First-principles data

trigonal Te, +0.75% biaxial strain parallel to (0001)
functional: PBE+D3(BJ)
volume: 32.4 A^3/atom
experimental value: unstrained Te (P3121): volume = 33.99 Å³/atom (diffraction)